When O substituting for N in Zr2CN (R-3m) (1 in 7) is calculated with PBEsol, the substitution energy is -1.85 eV.
We ran PBE+D3(BJ) on Ti2SSe3 (P3m1) and found that its lattice constant a is 3.415 Å and its lattice constant c is 12.13 Å.
When an inverse Heusler Mn2RuSi(110) slab (slab thickness = 4.0 Å) is calculated with PBEsol, the surface energy is 2.82 J/m².
When ZrTiNb2N4 (C2/m) is calculated with PBE, the formation energy is -1.39 eV per atom.
When a neutral O interstitial in Ni3TeO6 (R3) (40-atom cell, from the pure elements) is calculated with PBEsol, the formation energy is 2.38 eV.
When an InGaAlN3(100) slab (P2_1) (slab thickness = 9.8 Å) is calculated with PBE0@PBE, the calculated smallest direct gap is 3.175 eV.
We ran PBEsol on the (010) surface of Cu2SnS3 (Cc) (17.1 Å film) and found that its surface energy is 0.51 J/m².
We ran LDA on a RuIr(110) slab (P4/mmm) (slab thickness = 11.4 Å) (remark: doubtful: it includes the strain energy of another functional's geometry) and found that its surface energy is 3.70 J/m².
We ran PET-MAD-S 1.6 (machine-learned potential) on SnGeS2Se2 (Pm) (remark: doubtful: it includes the strain energy of another functional's geometry) and found that its formation energy is -0.30 eV per atom.
We ran SCAN on Mo-site Sc (Sc_Mo) in a sheet of WMoS3Se (doped with 25% scandium) (remark: doubtful) and found that its ionization potential is 5.89 eV.
When PbGeBi2Te5 (P1) is calculated with GLLB-SC (remark: doubtful), the mean electron effective mass is 0.22 electron masses.
When Te-site Sb (Sb_Te) (next to 3 W) in SnWTe4 (P-6m2) (doped with 25% antimony) is calculated with rev-vdW-DF2, the lattice constant a is 3.477 Å, the lattice constant c is 15.23 Å, the mean distance from the doped site to its 3 nearest neighbours is 2.793 Å and the change in volume per atom is -5.400 %.
We ran PBEsol on Heusler FeCo2In (Fm-3m) and found that its lattice constant a is 5.890 Å, its density is 9.381 g/cm³, its mean distance to the nearest neighbour is 2.550 Å and its shortest distance between two atoms is 2.550 Å. Experimentally, it has a = 5.716 Å (diffraction).
We ran PBEsol on a SnGeO4(010) slab (Cmmm) (slab thickness = 9.8 Å) and found that its ionization potential is 7.19 eV.
When a (101) film of PtPd (~14 Å slab cut parallel to {111} of the cubic parent structure, with Au occupying the outermost Pt sites) is calculated with PBE, the work function is 5.29 eV.
When an In3AlN4(11-20) slab (P3m1) (slab thickness = 3.4 Å) is calculated with PBE (remark: doubtful: it includes the strain energy of another functional's geometry), the surface energy is 1.09 J/m².